Simulation summary

Cl4 Pb1 (space group I-42m) by vdW-DF-cx -> formation energy per atom -0.72 eV atom⁻¹
SiSbH (space group P3m1) by TASK -> orientationally averaged effective hole mass (harmonic average) 0.224 m0
Pt2AuIn (space group P4/mmm) by DFT-r2SCAN -> formation energy per atom -0.38 eV atom⁻¹
FeNi7 (space group Fm-3m) by DFT-PBEsol -> formation energy per atom -0.03 eV atom⁻¹
33R-SiC by DFT-HSE06 -> calculated E<sub>g</sub>^dir 4.131 eV [measured: SiC (3C, F-43m): smallest direct gap = 6.0 eV (298 K)]
In2 S3 (space group C2/c) by DFT-HSE06 (remark: doubtful: it includes the strain energy of another functional's geometry) -> relative energy vs. the C2/m polymorph 58.46 meV atom⁻¹
full-Heusler NbFe<sub>2</sub>Al (space group Fm-3m), biaxially strained by -2% in the (110) plane by DFT-r2SCAN -> average volume per atom 12.3 Å^3/atom
Cs1 Gd1 S2 (space group P6<sub>3</sub>/mmc) by PET-OMat-S (machine-learned potential) -> average volume per atom 30.1 Å^3/atom [measured: volume = 29.35 Å³/atom (293 K, diffraction)]